Simulation summary

At the HSE06@PBE level, orthorhombic Pb3F5I (Cmc2_1, #36) (+2.4% shear strain between [010] and [100]) shows a computed smallest direct gap of 4.339 eV.
At the PBEsol+D3(BJ) level, cubic Li2AuSn (F-43m, #216) shows a volume of 15.9 Å³/atom. In the lab, Li2AuSn (F-43m) shows a volume of 16.68 Å³/atom (diffraction).
According to GGA-PBEsol, a sheet of Ga6Se5S (remark: doubtful) has an ionization potential of 5.94 eV.
At the PET-OMat-S (machine-learned potential) level, CuPt-ordered In2PAs (+1% biaxial strain in the (0001) plane) shows a volume of 28.5 Å³/atom.
According to SCAN, orthorhombic Pb3HfTi2O9 (Pmm2, #25) (remark: doubtful: it includes the strain energy of another functional's geometry) has a formation energy of -2.68 eV/atom.
According to GGA-PBEsol, tetragonal MgScS2I (I-4m2, #119) has a density of 3.294 g/cm³, a mean distance to the nearest neighbour of 2.548 Å, a lattice constant a of 4.230 Å, a lattice constant c of 14.67 Å and a mean distance from the S site to its 3 nearest neighbours of 2.443 Å.
At the GGA-PBE level, rhombohedral Zr4HfO10 (R-3m, #166) (+2% biaxial strain in the (0001) plane) shows a hole mass (harmonic mean over directions) of 0.719 m_e.
According to GGA-PBEsol, hexagonal Pt4SiGe (P-6m2, #187) (on the lattice of Ni4SiGe) has a density of states within about 0.2 eV of the Fermi level of 0.366 states/eV per atom.
According to GGA-PBE, cubic CuAl (Pm-3m, #221) (on the lattice of NiAl) has a density of states within about 0.2 eV of the Fermi level of 0.289 states/eV per atom, a mean Fermi velocity of 8.775 10⁵ m/s, an elastic constant C12 of 190.6 GPa and an elastic constant C44 of 79.48 GPa.
At the GGA-PBE level, monoclinic Na2In2S3 (C2/m, #12) (+0.8% biaxial strain in the (010) plane) shows a longest distance from In to its first shell of neighbours of 2.778 Å and a strain normal to the (010) plane of -0.414 %.
At the HSE06@PBE level, tetragonal Ba2ZrPbO6 (P4/mmm, #123) shows a computed band gap of 1.63 eV.
According to GGA-PBEsol, monoclinic TaNbO5 (P2/m, #10) has a volume of 13.8 Å³/atom.
According to GGA-PBE, trigonal ScYAl2O6 (P-3m1, #164) has a volume of 11.3 Å³/atom.
According to SCAN, tetragonal Ba2ZrTiO6 (P4mm, #99) (-1.5% biaxial strain in the (001) plane) has a computed band gap of 2.99 eV. Experimentally, unstrained Ba2ZrTiO6 (alloy, Pm-3m) has a band gap of 3.3 eV (diffuse reflectance).
At the optB86b-vdW level, monoclinic La2Ag2ZnSn (Pc, #7) (remark: doubtful: it includes the strain energy of another functional's geometry) shows a formation energy of -0.44 eV/atom.
At the r2SCAN+rVV10 level, ZrMoTi2Si4 (Pmm2) shows a density of states within about 0.2 eV of the Fermi level of 0.517 states/eV per atom.